Simulation summary

Q: What does r2SCAN give for Co2Ni4AlGe5 (I4/mmm)?
A: The formation energy from the elements is -0.1 eV per atom.

Q: What does GFN1-xTB (tight binding) give for AlAs (P4<sub>2</sub>/mnm) (-1.2% uniaxial strain along [110])?
A: The strain energy is 0.550 meV/atom and the uniaxial normal stress (compression negative) is -0.616 GPa.

Q: What does HSE06 give for Mg<sub>2</sub>SSe (I4<sub>1</sub>/amd) (at 2 GPa) (remark: without LO-TO splitting)?
A: The maximum zone-center phonon frequency (no LO-TO splitting) is 302 cm-1.

Task: estimate the evGW@r2SCAN result for BaSeO4 (I41/amd) (on the lattice of SrSeO4).
Answer: calculated energy band gap 8.5 eV

Q: What does LMBJ give for TiGe<sub>3</sub>C<sub>4</sub> (P3m1)?
A: The electron effective mass is 0.62 m_0.

Task: estimate the PBEsol result for InGa<sub>4</sub>Sb<sub>5</sub> (R3m) (at 6 GPa).
Answer: atomic volume 27 Å³/atom

Task: estimate the sX-LDA result for NaMoCl6 (R-3) (+3% uniaxial strain along [0001], other dimensions held).
Answer: highest spin moment of any atom 1.015 μ_B

Q: What does MS-PBEl give for SrZn<sub>2</sub>AlGe (I4mm)?
A: The N(E) within ~0.2 eV of E<sub>F</sub> is 0.237 states/eV per atom.

Q: What does r2SCAN+SOC give for BaSrZn (P4/mmm)?
A: The N(E) within ~0.2 eV of E<sub>F</sub> is 0.905 states/eV per atom.

Q: What does Vashishta (force field) give for SiC (P3m1) (-1.5% uniaxial strain along [11-20]) (remark: without LO-TO splitting)?
A: The maximum zone-center phonon frequency (no LO-TO splitting) is 1035 cm-1.
Experimentally, unstrained SiC (3-layer polytype, F-43m) has a highest zone-centre phonon of 795 cm⁻¹ (Raman).

Q: What does PBEsol give for AlGa<sub>4</sub>Sb<sub>2</sub>As<sub>3</sub> (Cm)?
A: The formation energy from the elements is -0.2 eV per atom.

Task: estimate the OFR2 result for Pd<sub>2</sub>GeSi (Pmc2<sub>1</sub>).
Answer: N(E) within ~0.2 eV of E<sub>F</sub> 0.238 states/eV per atom